First-principles data

We ran r2SCAN+rVV10 on Y2Ag2InSn intermetallic in P3m1 and found that its modulus of rigidity (G) is 39 GPa and its Young's modulus is 101 GPa.
When the (0 0 1) PtSi29N40 surface in P1 is calculated with r²SCAN (remark: may be polar), the surface energy σ is 2.37 J/m2.
We ran r2SCAN+rVV10 on germanium selenide in Cmcm and found that its modulus of rigidity (G) is 18 GPa and its Young's modulus is 46 GPa.
When the (4 0 1) surface plane of Ta2PtSe7 (tantalum platinum selenide) in C2/m is calculated with r2SCAN+rVV10, the WF is 5.33 eV.
When the (2 1 0) surface plane of SrGdRh4 intermetallic in F-43m is calculated with r²SCAN, the surface energy σ is 1.62 J/m2.
When HgAg2GeTe3Se in Cm is calculated with the study of doping limits (r2SCAN+rVV10, against HSE06's band edges), the n-type doping limit (E_CBM − E_F) is 0.07 eV, the E_pin(p-type) − E_VBM is 0.06 eV and the doping limit (lesser of n-type and p-type) is 0.06 eV.
We ran RPBE on SrMg9Ag3 intermetallic in C2/m and found that its RPBE-calculated hydrogen adsorption energy ΔE_H* is -0.205 eV, its CO adsorption energy using the revised PBE functional of Hammer, Hansen and Nørskov is -0.54 eV and its difference in adsorption energy (H minus CO) calculated with the RPBE functional is 0.34 eV.
We ran r²SCAN on the (3 0 1) surface plane of NiTaO4 (nickel tantalum oxide) in I41md (remark: may be polar) and found that its surface energy σ is 1.14 J/m2.
In experiments on ScAl3 (Pm-3m), the formation enthalpy is -174 kJ/mol, or -0.451 eV/atom (L12 ordered cubic, 300 K). When L12 scandium trialuminide in Pm-3m is calculated with DFT-LDA, the ΔE_f is -0.50 eV/atom.
When Li2SrSnSe4 (lithium strontium tin selenide) in I-42m is calculated with HSE, the computed E_g is 2.62 eV.
When P on Se's site in MgCd2ZnSe4 in I-4 is calculated with the study of a defect (r2SCAN+rVV10, against HSE06's band edges, with one trapped carrier's self-interaction removed), the mid-gap defect formation energy in the most favourable chemical-potential limit is 1.08 eV.
When Ce2Nd2O7 in Fd-3m is calculated with r²SCAN, the density is 6.65 g/cm^3 and the E_compound − E_competing phases is 55 meV atom⁻¹.
When Sc11Mg9Ni4 intermetallic in Cmmm is calculated with r2SCAN+rVV10 (remark: the magnetic order is undecided), the net spin moment is 0.00 μB per atom.
When the (3 1 0) surface plane of Bi2TiO5 (bismuth titanium oxide) in Cmc21 is calculated with band alignment in G0W0 (on r2SCAN's bands), the G0W0 ionization potential is 7.95 eV and the EA (G0W0, most stable surface) is 3.68 eV.
When Cu2MgSnTe4 (copper magnesium tin telluride) in I-42m is calculated with HSE, the computed minimum vertical gap between the valence and conduction bands is 0.93 eV and the computed band gap with SOC is 0.71 eV.
We ran r²SCAN on HfBeSi (hafnium beryllium silicide) in P63/mmc and found that its density is 8.53 g/cm^3, its E_compound − E_competing phases is -89 meV atom⁻¹, its cohesive energy is 5.65 eV/atom and its total density of states (TDOS) at E_F is 0.12 per eV per atom.
We ran r2SCAN+rVV10 on CdAsP in P41212 and found that its average surface energy γ_avg of the Wulff particle is 0.69 J/m2, its Wulff area ratio A_{hkl}/A_total for the dominant form is 23 %, its flatness of the Wulff construction is 1.08, its elongation of the Wulff shape is 1, its sphericity Ψ of the equilibrium particle shape is 0.95 and its 5 nm particle formation energy is 0.013 eV/atom.
When YSbSe3 in Pnma is calculated with a fit to the RPA's screening (on r2SCAN's bands), the inverse screening length is 1.19 Å⁻¹.
When Si on P's site in InAlP2 in P-4m2 is calculated with r2SCAN, against HSE06's band edges, the donor ionisation energy (E_C − E_D) is 2.20 eV, the depth of the defect's deepest level from the nearer band edge is 0.72 eV, the E_A − E_V is 0.72 eV, the classical capture barrier is 1.84 eV and the acceptor-related photoluminescence band maximum ħω_max is 1.32 eV.
We ran r²SCAN on CeCo3Cu2 intermetallic in P6/mmm and found that its cell volume per atom is 14.3 Å3/atom.
We ran r2SCAN with spin-orbit coupling on CdInSbTe in R3m and found that its coefficient of the k-linear term in the conduction-band-edge spin splitting calculated with r2SCAN is 1.17 eV Å, its r2SCAN Rashba fraction of the CBM spin texture is 100 %, its fraction of the CBM spin texture along a single axis (r2SCAN) is 50 %, its overall single-axis fraction of the CBM spin texture (r2SCAN) is 50 % and its r2SCAN VBM valley splitting is 0.000 meV.
When the (01-13) ZrSeS surface in P3m1 is calculated with r2SCAN+D4, the surface energy σ is 0.42 J/m2.
When ordered CuAlTe0.5Se1.5 in C2 is calculated with HSE06 with spin-orbit coupling where it matters, at 300 K, the valence-band DOS effective mass m_d* from HSE06 is 0.67 m0.
We ran r2SCANh on Lu16O15Se8S in Cm and found that its computed band gap with SOC is 3.02 eV, its density is 9.23 g/cm^3 and its E_compound − E_competing phases is 45 meV atom⁻¹.
We ran HSE on MnGa7Al24N32 (manganese gallium aluminum nitride) in Cm and found that its computed E_g is 1.76 eV.
When CdCu2SiTeSe3 in Cm is calculated with r²SCAN, the cell volume per atom is 23.7 Å3/atom.
We ran band alignment in G0W0 (on r2SCAN's bands) on the (0 1 0) Tl2Li2GeTe4 surface in Ibam (atoms: as cut) and found that its G0W0 ionization potential is 4.48 eV and its E_vac − E_CBM (G_0W_0) is 3.26 eV.
We ran r²SCAN on the (1 0 1) surface plane of Th2Ge (thorium germanide) in I4/mcm and found that its surface energy σ is 1.36 J/m2.
We ran RPBE on the (1 1 1) surface plane of Pd16S7 (palladium sulfide) in I-43m and found that its RPBE E_ads(H2O, molecular) is -0.51 eV.
When AgCd intermetallic in Pm-3m is calculated with r²SCAN, the bulk modulus K is 88 GPa.
In the lab, NbNi (amorphous) shows a Young's modulus of 132 GPa (298 K). We ran r²SCAN on NbNi intermetallic in R-3m and found that its modulus of rigidity (G) is 96 GPa and its Young's modulus is 249 GPa.
We ran G0W0@r2SCAN (with r2SCAN's spin-orbit coupling added) on silicon monotelluride in Cmc21 and found that its minimum vertical band gap from one-shot GW with spin-orbit coupling is 1.35 eV and its computed offset of the smallest direct gap above the band gap in G0W0 with SOC is 0.17 eV.